Simulation summary

Li2TaNbO6 (R3, No. 146) was studied in DFT-PBE, where its theoretical density equals 5.873 g/cm³, its nearest-neighbor distance averaged over all atoms equals 1.940 Å, its length of lattice vector a equals 5.189 Å, its lattice constant c equals 13.96 Å, its mean interatomic distance between tantalum and its 6 nearest neighbouring atoms equals 2.013 Å and its mean interatomic distance between niobium and its 6 nearest neighbouring atoms equals 2.012 Å. A freestanding sheet of BiSbS2I2 (Pmn21, No. 31) (2-layer slab) was studied in PBE+D4, where its effective mass of electrons equals 0.30 m_e. Ta2O5(010) surface (Pmmn, No. 59) (6.6 Å thin film) was studied in DFT-r2SCAN, where its calculated minimum vertical band gap equals 3.479 eV. Measurements on bulk Ta2O5 (Amm2) find a band gap of 4.0 eV (powder, diffuse reflectance). Within DFT-PBE, lead at the aluminum position (Pb_Al) (next to 1 Al and 3 Te) in a sheet of ordered AlTe0.5Se0.5 (1-in-18 replacement) (remark: doubtful: the moment doesn't fit the electron count, so bands are partly filled on this k-mesh) is found to have a net spin magnetisation per cell of 0.500 μ_B and a maximum site-projected spin moment of 0.061 μ_B. Within DFT-PBE, NbMn(10-10) surface (R-3m, No. 166) (3.5 Å thin film) (remark: doubtful) is found to have a nearest-neighbor distance averaged over all atoms of 2.235 Å, a z_max − z_min of the slab's atomic positions of 2.123 Å and a minimum interatomic distance of 2.015 Å. Within rev-vdW-DF2, HfSeS (Cm) is found to have an energy relative to the composition-weighted average of HfSe2 and HfS2 in their P-3m1 forms of 3.434 meV per atom. Sr3CaZn2W2O12 (P1, No. 1) was studied in vdW-DF-C09 (remark: doubtful), where its effective mass of electrons equals 1.96 m_e. Phosphorus at the sulfur position (P_S) in ordered CdTe0.5S0.5 (P-4m2, No. 115) (1-in-8 replacement) was studied in DFT-PBE, where its length of lattice vector a equals 4.429 Å, its lattice constant c equals 6.308 Å, its ⟨d_NN⟩ (dopant site, 4-fold coordination) equals 2.539 Å and its lattice volume change on a per-atom basis equals -0.195 %. Within HSE06@PBE, ordered In0.5Ga0.5P(11-20) surface (P3m1, No. 156) (6.0 Å thin film) is found to have an ionisation energy of 5.95 eV. Within DFT (LDA), a sheet of ZrTiTe4 (P2/m) (1 layer) is found to have a cleavage energy E_cl of 0.42 J m-2. Within AM05, ZrTa2C3 (Immm, No. 71) is found to have an electronic density of states near the Fermi level (within about 0.2 eV) of 0.291 states/eV per atom. Within CHGNet 0.3.0 (machine-learned potential), Hf2Pd(100) surface (I4/mmm, No. 139) (9.8 Å thin film) is found to have a surface energy per unit area of 1.51 J m-2. Within DFT-PBE, a neutral sulfur vacancy defect (Vac_S) (site 4 of 4) in Sn4S5Se2Te (Cm, No. 8) (24-atom host supercell) (remark: doubtful) is found to have a net spin magnetisation per cell of 0.104 μ_B and a maximum site-projected spin moment of 0.016 μ_B. In2SSe2 (Cm, No. 8) was studied in PBE+D3(BJ), where its length of lattice vector a equals 19.80 Å, its b-axis lattice constant equals 3.883 Å, its lattice constant c equals 6.907 Å, its theoretical density equals 5.585 g/cm³, its nearest-neighbor distance averaged over all atoms equals 2.587 Å and its β (conventional cell) equals 110.0 degrees. Within DFT-PBEsol, TiVO4 (P21/m, No. 11) is found to have a maximum site-projected spin moment of 0.902 μ_B. The (001) surface of LiErO2 (I41/amd) (7.8 Å film) was studied in rigid-ion Morse (force field), where its surface energy per unit area equals 0.90 J m-2. Bi substituting for Te (site 2 of 3) in Pd5NiTe6 (P-3m1) (16.7% Bi) was studied in DFT-PBE, where its electronic density of states near the Fermi level (within about 0.4 eV) equals 0.554 states/eV per atom. Within DFT-r2SCAN, a freestanding sheet of 1T-SnSSe (3-layer slab) (remark: doubtful) is found to have an ionisation energy of 5.98 eV. Tellurium at the iodine position (Te_I) (11-fold site) in Fe2P-type BaI2 (16.7% Te doping) was studied in DFT-r2SCAN, where its net spin magnetisation per cell equals 1 μ_B and its maximum site-projected spin moment equals 0.430 μ_B. ordered Ta0.5Nb0.5B(010) surface (Amm2, No. 38) (6.5 Å thin film) was studied in SevenNet-l3i5 (machine-learned potential), where its surface energy per unit area equals 3.57 J m-2. wurtzite InP(10-10) surface (3.6 Å thin film) was studied in DFT-PBE (remark: doubtful: it includes the strain energy of another functional's geometry), where its surface energy per unit area equals 0.42 J m-2. Experimentally, InP (F-43m) has a surface energy of 0.86 J/m² ((110) face, fracture surface energy). baddeleyite-type TiO2(001) surface (P21/c, No. 14) (7.5 Å thin film) was studied in HSE06+D3(BJ)-ATM, where its ionisation energy equals 8.73 eV. Measurements on TiO2 (P42/mnm) find an ionisation energy of 7.36 eV (single crystal, (001) face, photoelectron spectroscopy). Within HSE06@PBE, GdFeO3-type BaZrS3(001) surface (6.9 Å thin film) is found to have a calculated energy band gap of 2.81 eV. Measurements on bulk BaZrS3 (Pnma) find a band gap of 1.78 eV (powder, diffuse reflectance). Within DFT-PBEsol, Al substituting for Ge (site 3 of 3) in a sheet of GeAs (5.56% Al) is found to have a work function φ of 5.35 eV.